First-principles data

We ran PBEsol on Sc2O2Se (P-3m1) (remark: without LO-TO splitting) and found that its ω_max(Γ) is 496 cm^-1. We ran PET-OMat-S (machine-learned potential) on Mg₄Be₃S₆Se (R3m) and found that its bulk modulus K is 63 GPa. When Cs₂UO₂Cl₄ (C2/m) (+1.5% biaxial strain parallel to (001)) is calculated with PBEsol, the V/N is 29 Å³/atom. When unstrained Cs2UO2Cl4 (C2/m) is measured, the volume is 28.58 Å³/atom (100 K, diffraction). When alpha-B (R-3m) (+2.4% biaxial strain in the (11-20) plane) is calculated with optB88-vdW, the calculated bandgap energy is 1.4 eV. Experiment gives unstrained B (phase not stated) a band gap of 1.6 eV. We ran PBEsol on ordered Hg₀.₃₇₅Zn₀.₆₂₅S₀.₇₅Se₀.₂₅ (P3m1) and found that its formation energy is -0.5 eV atom⁻¹. We ran PBEsol on Nb₇Co₆ (R3̄m) (uniaxial [11̄00] strain of -1%) and found that its V/N is 14 Å³/atom. We ran r2SCAN on CdC₂N₂S₂ (C2/c) and found that its mean distance between the cadmium site and the 4 closest atoms is 2.414 angstrom. We ran HISS on Ag3P (Pm-3m) and found that its V/N is 28 Å³/atom. We ran r2SCAN on L12 Au₃Cu and found that its lattice parameter a is 4.013 angstrom, its volumetric mass density is 16.81 g/cm^3, its average nearest-neighbor distance is 2.838 angstrom, its distance from copper to the closest atom in its first coordination shell is 2.838 angstrom and its longest center-to-vertex distance in the Cu coordination polyhedron is 2.838 angstrom. As measured, Au3Cu (Pm-3m) has a = 3.985 Å (cP4). We ran HSE06 on Mg4LaAl3 (P4/mmm) and found that its DOS within ~0.2 eV of E_F is 0.334 states/eV per atom. When Fe₂Co₃PtNi₂ (Cmmm) is calculated with LDA, the DOS within ~0.2 eV of E_F is 0.912 states/eV per atom, the degree of spin polarisation around E_F is -33.36 %, the Hill-averaged shear modulus G_H is 117.9 GPa, the polycrystalline Young's modulus (Hill) is 306.2 GPa, the maximum local spin moment is 2.610 μ_B and the orbital moment of the most magnetic element is 0.063 μ_B. We ran HSE06 on Fe₄Ga₃Ge (R3) and found that its magnetic moment is 1.1 μB/atom. When BiNiO₃ (R3c) (uniaxial [0001] strain of +1%) is calculated with GAM, the V/N is 12 Å³/atom. We ran RS-DDH on Ca₃WO₆ (P2₁/c) (at a pressure of 4.5 GPa) and found that its calculated minimum direct band gap is 5.556 eV. We ran PBEsol on Pd₄CuIn (F4̄3m) (with the lattice vectors of Ni₄CuIn) and found that its average nearest-neighbor distance is 2.479 angstrom and its mean distance between the palladium site and the 6 closest atoms is 2.347 angstrom. When MoSbF₆ (R3̄) is calculated with LDA, the maximum local spin moment is 2.350 μ_B.